DFT results

rhombohedral CsGeI3 by PBEsol -> mean atomic volume 40.6 A^3/atom [experiment: volume = 42.79 Å³/atom (293 K, diffraction)]
WP2 (Cmc21) by PBE -> mean atomic volume 14.9 A^3/atom [experiment: volume = 14.64 Å³/atom (diffraction)]
HfGe2 (Cmcm, orthorhombic) by SevenNet-0 (machine-learned potential) -> mean atomic volume 18.2 A^3/atom [experiment: volume = 18.03 Å³/atom (diffraction)]
AlInGa2P3As (Pm) by revPBE+D3(BJ) -> mean atomic volume 21.7 A^3/atom
Ba3PbTi4O12 (I4mm, tetragonal) by MACE-MPA-0 (machine-learned potential) -> mean atomic volume 13.5 A^3/atom
TiTa (Cmmm, orthorhombic) by PBE -> mean atomic volume 17.7 A^3/atom
MgCdHg3ZnTe6 (P1) by LDA -> mean atomic volume 32.1 A^3/atom
Sn4SSe2Te (Pmmm) by PBEsol -> mean atomic volume 26.7 A^3/atom